Cu2InGaO4 (P-3m1) by WC -> computed direct gap E_g,dir 0.938 eV
Zn2CdSe3 (#156), uniaxially strained by +1% along [11-20] by PBE0@PBE -> computed direct gap E_g,dir 2.388 eV
potassium hexachlorostannate (K2SnCl6) (#225), under an applied pressure of 1 GPa by LDA (VWN) -> computed direct gap E_g,dir 2.067 eV
Zr3HfSe8 (#115) by HSE06@PBE (remark: doubtful: the step to a band edge, which was taken from another method's bands, may not hold here) -> computed direct gap E_g,dir 1.191 eV
MoWO6 (#74), uniaxially strained by +0.5% along [010] by GGA-PBEsol -> computed direct gap E_g,dir 0.187 eV
CrLiNaO4 (#63), strained +6.75% in shear between [001] and [100] by LAK (remark: doubtful) -> computed direct gap E_g,dir 2.453 eV
TiZrSr2O6 (#225), in the Ba2ZrTiO6 lattice by HSE -> computed direct gap E_g,dir 3.854 eV
SnAl2SrO6 (#121) by HSE06@PBE -> computed direct gap E_g,dir 2.489 eV
Al2GaN3 (#6) by RPBE -> computed direct gap E_g,dir 3.072 eV [lab value: Al2GaN3 (alloy, P63mc): band gap 4.87 eV (film, optical transmittance and reflectance)]
bismuth sulfide (Bi2S3), 2D sheet by HSE06@PBE -> computed direct gap E_g,dir 2.037 eV
CdGa2Se4 (I-4), on the lattice of CdGa2S4 by AM05 -> computed direct gap E_g,dir 1.586 eV [lab value: unstrained CdGa2Se4 (thiogallate, I-4): smallest direct gap 2.32 eV (300 K, allowed transition, optical)]
HZO (HfZrO4) (#115), (001)-plane biaxial strain: -0.75% by r²SCAN -> computed direct gap E_g,dir 4.841 eV
MgZn5O6 (R3), +3% biaxial strain in the (10-10) plane by GGA-PBEsol -> computed direct gap E_g,dir 0.897 eV
titanium diselenide (TiSe2), 2D sheet, strained +3% along both in-plane axes by r²SCAN -> computed direct gap E_g,dir 0.340 eV
Ge4S2SeTe (#6), (001)-plane biaxial strain: +2% by GGA-PBE -> computed direct gap E_g,dir 0.818 eV
thallium chloride (TlCl) (#216) by GW (G0W0@PBE) -> computed direct gap E_g,dir 5.314 eV [lab value: TlCl (Pm-3m): smallest direct gap 3.42 eV]
Te4Se5 (#1), P1 chemical order, 67% hetero-pairs by GGA-PBE (remark: doubtful: the gap is so narrow that the bands may be crossed or inverted) -> computed direct gap E_g,dir 0.137 eV
boron nitride (BN) (#225) by HSE03 -> computed direct gap E_g,dir 6.996 eV [lab value: BN (hexagonal (h-BN), P63/mmc): smallest direct gap 6.4 eV (film, 300 K, photocurrent spectroscopy)]
YTlBr4 (Cmmm), +2.25% uniaxial strain along [001], other dimensions held by HSE06@PBE -> computed direct gap E_g,dir 4.108 eV
Mg4SeTe3 (#25) by DFT-LDA -> computed direct gap E_g,dir 1.897 eV
Al4P3As (#115) by GW (G0W0@PBEsol) -> computed direct gap E_g,dir 2.155 eV
SnGeSe2 (#26) by GW (G0W0@PBE) -> computed direct gap E_g,dir 1.175 eV
HfCa4O6 (#167) by PBE0@PBE -> computed direct gap E_g,dir 6.402 eV
Ca2F3Cl (#160), under an applied pressure of 6 GPa by HSE06@PBE -> computed direct gap E_g,dir 7.832 eV
bismuth monobromide (BiBr) (#12) by GW (G0W0@PBEsol) -> computed direct gap E_g,dir 1.362 eV
As3N5 (Imm2), +1.2% biaxial strain in the (100) plane by GGA-PBEsol -> computed direct gap E_g,dir 1.561 eV
Li2SbNbO6 (#148) by r²SCAN -> computed direct gap E_g,dir 3.922 eV
GeSi5N8 (#82), (110)-plane biaxial strain: -1% by DFT-LDA -> computed direct gap E_g,dir 3.806 eV
wurtzite indium nitride (#186) by HSE -> computed direct gap E_g,dir 0.750 eV [lab value: band gap 0.7 eV (300 K, direct)]
AlBN2 (#115), strained +3.6% in shear between [100] and [001] by GW (G0W0@PBE) -> computed direct gap E_g,dir 4.486 eV
Ga4Al2P3As3 (#1), uniaxially strained by -1% along [010] by HSEsol -> computed direct gap E_g,dir 2.172 eV
CuMgP (#62) by GGA-PBE (remark: doubtful: the gap is so narrow that the bands may be crossed or inverted) -> computed direct gap E_g,dir 0.517 eV